Calculated properties

Crystal & Symmetry & Case & experiment & Theory & Remark & Magnetic moment per atom [Bohr magnetons per atom] \\
\hline
Fe2CoGe & P4/mmm & +1% biaxial strain in the (100) plane & unstrained Fe2CoGe (F-43m): saturation moment per atom = 1.35 μB (polycrystal, 5 K, SQUID magnetometry at 5 T) & LDA (VWN) & - & 1.31 \\
YCrF6 & R-3 & (0001) in-plane biaxial strain of -4.5% & - & GGA-PBEsol & - & 0.38 \\
CaIrRhO6 & P312 & on the lattice of BaIrRhO6 & - & r²SCAN & - & 0.23 \\
NiCu & P-6m2 & constrained to the PdCu lattice & - & HSE03 & - & 0.33 \\
Fe6Ga2C & P4/mmm & - & - & HSE06 & - & 1.83 \\
VFeSb & P63/mmc & uniaxially strained by -3% along [1-100] & - & optB86b-vdW & doubtful & 0.07 \\
Cu4Co4Pt2MnNi & I4/mmm & - & - & HSE06 & - & 1.21 \\
NdTeF & Cmme & - & - & r²SCAN & - & 0.00 \\
NiSnF6 & R-3 & - & - & r²SCAN & - & 0.25 \\
Ta3Ti2N5 & P-6m2 & - & - & LDA & - & 0.00 \\
TiCrNiAl & F-43m & - & - & AM05+SOC & - & 0.39 \\
Nb3Fe2Pd & P4/mmm & - & - & GAM & - & 0.59 \\
ScTiFeRe3 & R3m & - & - & r²SCAN & - & 0.44 \\
gamma′-Co3Al & - & - & - & GGA-PBEsol & - & 0.95 \\
Ti2Ag4Ni2B & I4/mmm & constrained to the Ti2Rh4Ni2B lattice & - & r2SCAN+rVV10 & - & 0.42 \\
Co2FePd5 & I4/mmm & - & - & r²SCAN & - & 1.14 \\
ZrSc2Fe3Pt6 & C2/m & - & - & LDA & - & 0.62 \\
Re2MoS4Se2 & P-6m2 & - & - & r2SCAN+D3(BJ) & - & 0.16 \\
EuAgTeF & P4/nmm & - & - & HSE06 & - & 1.75 \\
Mn2InGa & P4/mmm & - & - & MS2 & - & 1.32 \\
Pt7Ni2 & P-31m & (11-20) in-plane biaxial strain of +2.4% & - & PBEsol+SOC & - & 0.32 \\
Fe2CuAl3 & P4/mmm & uniaxially strained by +1.5% along [110] & - & r²SCAN & doubtful: the cells may be in different spin or electronic states, so their differences needn't come from the stated change & 0.62 \\
LiSrCuF6 & P312 & under uniaxial strain of +2.25% in the [1-100] direction, other dimensions fixed & - & r²SCAN & - & 0.22 \\
ScTiAg4 & P4/mmm & - & - & rVV10 & - & 0.09 \\